PET-OMAD-S (machine-learned potential) gives W2Mo2P5As3 in Cm (at 1.5 GPa) a volume per atom of 15 Å³ per atom. r²SCAN gives β′-TiNi2Al (+1.6% biaxial strain in the (001) plane) a volume per atom of 13 Å³ per atom. r²SCAN gives Ag6SnSO8 in I41/amd (+2% biaxial strain in the (110) plane) a volume per atom of 15 Å³ per atom. vdW-DF-C09 gives C5H5Br2N in Pca21 (at 6 GPa) (remark: doubtful: the cell isn't fully relaxed) a volume per atom of 10 Å³ per atom. When C5H5Br2N (Pca21) at ambient pressure is measured, the volume is 13.59 Å³/atom (293 K, diffraction).